Relaxed structures from a DFT study of Cr on B's site in BN (F-43m)

They can include metastable forms and reference structures, such as a clean host or a free molecule. Learned potentials proposed many of the starting structures, and made any amorphous part.

A periodic cell (B63CrN64, charge +3), relaxed in DD-RSH-CAM with forces of up to 0.31 eV/Å left:
128
Lattice="-7.2194 0 7.2194 0 7.2194 7.2194 -7.2194 7.2194 0" pbc="T T T"
B -3.606 3.614 0.013
Cr -7.216 7.223 0.016
B -1.871 1.878 0.051
B -5.342 5.349 0.052
B -3.624 1.822 1.816
B -5.397 3.596 1.816
B -1.815 3.63 1.817
B -3.59 5.405 1.817
B -1.869 0.052 1.868
B -0.043 1.878 1.87
B -7.168 5.351 1.868
B -5.343 7.176 1.868
N -2.708 2.714 2.706
N -4.506 4.512 2.707
N -6.308 6.315 2.711
N -8.125 8.133 2.71
B -3.606 0.017 3.607
B -5.398 1.823 3.589
B -1.814 1.822 3.624
B -7.203 3.614 3.608
B -3.606 3.614 3.608
B -0.011 3.614 3.607
B -9.02 5.419 3.62
B -5.398 5.407 3.623
B -1.816 5.405 3.59
B -7.216 7.225 3.627
B -3.606 7.209 3.607
B -5.412 9.027 3.62
N -4.506 2.714 4.504
N -6.309 4.516 4.506
N -2.707 4.513 4.505
N -8.118 6.321 4.507
N -4.509 6.318 4.508
N -9.924 8.129 4.506
N -6.314 8.126 4.508
N -8.121 9.931 4.507
B -5.346 0.056 5.346
B -7.163 1.874 5.344
B -0.049 5.353 5.344
B -1.867 7.171 5.344
B -3.589 1.822 5.399
B -9.018 3.625 5.414
B -5.398 3.63 5.399
B -1.815 3.597 5.399
B -10.815 5.422 5.414
B -7.213 5.423 5.415
B -3.623 5.406 5.399
B -9.017 7.227 5.415
B -5.416 7.221 5.416
B -7.219 9.024 5.416
B -3.617 9.026 5.413
B -5.414 10.822 5.413
N -6.306 2.72 6.305
N -8.118 4.517 6.313
N -4.508 4.515 6.308
N -9.922 6.322 6.312
N -6.314 6.32 6.312
N -2.714 6.314 6.304
N -11.718 8.134 6.305
N -8.119 8.126 6.312
N -4.509 8.126 6.312
N -9.924 9.932 6.309
N -6.313 9.93 6.312
N -8.126 11.726 6.304
B -5.346 1.873 7.17
B -7.216 3.634 7.216
B -3.607 3.614 7.204
B -9.017 5.423 7.22
B -5.414 5.423 7.213
B -1.867 5.354 7.168
B -10.804 7.224 7.216
B -7.216 7.224 7.216
B -3.628 7.223 7.215
B -9.017 9.025 7.213
B -5.416 9.024 7.22
B -7.217 10.812 7.215
N -8.126 2.719 8.124
N -9.923 4.516 8.121
N -6.314 4.517 8.116
N -11.719 6.314 8.124
N -8.118 6.321 8.116
N -4.509 6.321 8.117
N -9.922 8.126 8.117
N -6.314 8.126 8.117
N -2.714 8.133 8.124
N -11.719 9.94 8.115
N -8.118 9.931 8.117
N -4.508 9.931 8.12
N -9.932 11.727 8.115
N -6.307 11.726 8.124
N -13.448 8.207 8.188
N -8.205 13.458 8.187
B -5.412 3.627 9.02
B -7.219 5.423 9.017
B -3.619 5.419 9.021
B -9.017 7.22 9.017
B -5.415 7.227 9.017
B -10.813 9.027 9.02
B -7.212 9.025 9.017
B -9.02 10.821 9.021
N -8.122 4.516 9.922
N -9.923 6.318 9.921
N -6.314 6.322 9.921
N -11.719 8.124 9.931
N -8.118 8.126 9.92
N -4.508 8.129 9.923
N -13.535 9.94 9.93
N -9.922 9.929 9.922
N -6.31 9.932 9.923
N -11.73 11.737 9.921
N -8.115 11.728 9.929
N -9.931 13.542 9.93
B -5.413 5.421 10.815
B -7.217 7.224 10.804
B -9.019 9.026 10.815
B -10.825 10.834 10.826
N -8.127 6.313 11.715
N -9.929 8.123 11.72
N -6.305 8.134 11.715
N -11.729 9.931 11.729
N -8.115 9.935 11.722
N -13.537 11.731 11.721
N -9.923 11.736 11.73
N -11.724 13.544 11.721
N -8.176 8.179 13.459
N -9.928 9.935 13.535
N -11.724 11.732 13.535
N -13.476 13.487 13.459
